Computed values

[r2SCAN+D3(BJ)-ATM] α-vanadium pentoxide: mean atomic volume = 13 Å³ per atom; vs measured: volume = 12.91 Å³/atom (diffraction)
[PBE+U] SrCoC2O6 (space group C2/m): mean atomic volume = 12 Å³ per atom
[GGA-PBE] WNbO4 (space group Pmn21, No. 31): mean atomic volume = 12 Å³ per atom
[LDA] sodium telluride (Na2Te) (space group P63/mmc, No. 194), external pressure of 0.5 GPa: mean atomic volume = 25 Å³ per atom; vs measured: Na2Te (Fm-3m) at ambient pressure: volume = 32.42 Å³/atom (diffraction)